Computed values

PBE run on Mn3SnN in Pm-3m finished: total magnetic moment per atom = 0.59 μB/atom; vs experiment: Mn3SnN (perovskite, Pm-3m): saturation moment per atom = 0.396 μB (ferromagnetic, per Mn atom)
optB88-vdW run on cubic ZrBaO₃ in Pm3̄m, (111) biaxial strain, ε = -2% finished: volume = 14.8 Å³ per atom; vs experiment: unstrained ZrBaO3 (Pm-3m): volume = 14.73 Å³/atom (diffraction)
PBEsol run on hexagonal Al₂Ni₇Ge₂ in P6̄m2 finished: calculated band gap = 0.00 eV
MS2 run on trigonal HgMnSeTe in P3m1 (remark: not the ground state; doubtful: it includes the strain energy of another functional's geometry) finished: ΔEf = -0.25 eV/atom
PBEsol run on trigonal TaSiC₂ in P3m1 (remark: doubtful: it includes the strain energy of another functional's geometry) finished: ΔEf = 0.02 eV/atom
PBE run on tetragonal VTiO₄ in I4̄m2, ε_biax = -3% in the (110) plane, all other strains zero finished: calculated band gap = 0.00 eV
MACE-MPA-0 (machine-learned potential) run on MgZnO2 in R-3m, +4.5% uniaxial strain along [0001], other dimensions held finished: strain energy = 17.73 meV per atom, uniaxial stress (tension positive) = 12.33 GPa
PBE run on Sr2ZrTiO6 in Fm-3m finished: softest optical mode frequency at q = 0 (negative if unstable) = -132.8 cm⁻¹, average ε∞ = 5.309, polarization-averaged long-wavelength refractive index = 2.304, ne − no = 0.000
HSEsol run on InN, +1.6% uniaxial strain parallel to [0001] finished: calculated band gap = 0.60 eV; vs experiment: unstrained InN (P63mc): band gap = 0.7 eV (photoluminescence)
SevenNet-0 (machine-learned potential) run on SnSiO4 in R-3m finished: volume = 22.9 Å³ per atom
HSE06 run on hexagonal LaBr3 in P63/m finished: calculated band gap = 4.55 eV; vs experiment: band gap = 5.9 eV
PBEsol run on trigonal ordered W₀.₅Mo₀.₅N in P3m1, at a pressure of 4 GPa finished: density of electronic states g(E) within roughly 0.2 eV on either side of the Fermi level = 0.333 states/eV per atom